Compound	Space group	Theory	K_0 [GPa]	experiment
NbRuRhAl	No. 99	PET-OMat-S (machine-learned potential)	206	-
W6Ag	No. 12	PBEsol	290	-
YPt2Ni3	No. 191	PBEsol	185	-
Ba2CaAl2P4	No. 12	PET-OMat-S+D3(BJ) (machine-learned potential)	51	-
Ga2Al3N5	No. 44	PBEsol	197	-
Rb2CaBr4	C2/m	PBEsol	15	-
Mg5AgSn4	No. 123	PET-OMAD-S (machine-learned potential)	50	-
MgCu2GeTe4	No. 121	PET-OMAD-S (machine-learned potential)	49	-
V4AgGaC2	No. 187	MACE-MPA-0 (machine-learned potential)	152	-
TaNb2W2Mo	Amm2	PBEsol	247	-
Mg4Pt2InAl	No. 187	PBEsol	93	-
ZrCrGe	P-62m	PET-OMat-S (machine-learned potential)	141	-
CaZrV2O8	I-4m2	SevenNet-l3i5 (machine-learned potential)	130	-
Cr2Co2NiPt3	Fmmm	PET-OMat-S (machine-learned potential)	184	-
L12 Mg3In	No. 221	r2SCAN	46	-
Mn2FeCo7	No. 1	MEAM (force field)	194	-
Sr3AsBi	No. 59	PET-MAD-S 1.6 (machine-learned potential)	32	-
Sr2V2O7	No. 12	CHGNet 0.3.0 (machine-learned potential)	53	-
Sc3Au3ZnSn2	No. 38	PET-MAD-S 1.6 (machine-learned potential)	92	-
Ti2Pt3Cu3	No. 155	PBEsol	185	-
MnCoFe2Pt4Pd2Ni2	No. 6	MACE-MPA-0 (machine-learned potential)	186	-
V7Fe6	No. 166	PET-OMat-S (machine-learned potential)	167	-
CdHg6SeTe2S4	No. 8	PBEsol	50	-
Ti2WMoC4	No. 12	SevenNet-l3i5 (machine-learned potential)	282	-
La5As4Bi	R-3m	PET-OMat-S (machine-learned potential)	59	-
Fe6CrMo2Mn3	No. 71	PET-OMat-S (machine-learned potential)	172	-
YScInN3	No. 129	PET-OMAD-S+D3(BJ) (machine-learned potential)	186	-
SrHBr2	No. 6	PBEsol	23	-
ZnGa2Se4	Fd-3m	GAM	48	ZnGa2Se4 (defect stannite, I-42m): bulk modulus = 47 GPa (powder, 300 K, high-pressure X-ray diffraction)
MgAg2I4	No. 121	GFN1-xTB (tight binding)	12	-
Li14MnCuO9	No. 143	PET-OMat-S (machine-learned potential)	78	-
Ba2RaAl3Si3H3	No. 146	PET-MAD-S 1.6 (machine-learned potential)	49	-